With HSE06, we obtain for Fe substituting for Pt in half-Heusler ScPtSb [F-43m] (1 in 8) (remark: doubtful) a calculated widest gap near the Fermi level of 0.228 eV and a net spin moment of the cell of 2 μB.

Calculations on La substituting for Ba (site 2 of 2) in Ba3P4 [Cc] (1 in 12) with r2SCAN yield a calculated widest gap near the Fermi level of 0.621 eV and a calculated gap between filled and empty levels of 0.000 eV.

Calculations on SiC7 [P-42m] (under +0.8% of biaxial strain in the (001) plane) with mBJ yield a calculated widest gap near the Fermi level of 3.317 eV and a calculated gap between filled and empty levels of 3.317 eV.

When undoped GeO2 (rutile, P42/mnm) is measured, the band gap is 4.68 eV (10 K, optical absorption). Calculations on H substituting for O in alpha-PbO2-type GeO2 [Pbcn] (1 in 16) with LDA yield a calculated widest gap near the Fermi level of 2.110 eV and a calculated gap between filled and empty levels of 0.000 eV.

When Mo1 S1 Se1 (Janus 1H monolayer, P3m1) is measured, the optical gap is 1.75 eV (monolayer, 77 K, photoluminescence). Calculations on Mo1 S1 Se1 [P-6m2] with vdW-DF-cx yield a calculated widest gap near the Fermi level of 0.667 eV and a calculated gap between filled and empty levels of 0.667 eV.

When ZnS (P63mc) is measured, the band gap is 3.91 eV (2H, 2 K, gap at Gamma). Calculations on wurtzite ZnS [P63mc] with PBEsol+D3(BJ) yield a calculated widest gap near the Fermi level of 1.929 eV and a calculated gap between filled and empty levels of 1.929 eV.

As measured, undoped LiIO3 (P63) has a band gap of 4.0 eV (298 K). With PBE, we obtain for a neutral vacancy on the I sublattice in alpha-LiIO3 (30-site supercell) a calculated widest gap near the Fermi level of 1.849 eV and a calculated gap between filled and empty levels of 1.113 eV.

With LDA, we obtain for a neutral Sr vacancy in fluorite SrF2 [Fm-3m] (24-atom cell) a calculated widest gap near the Fermi level of 7.042 eV and a calculated gap between filled and empty levels of 0.000 eV.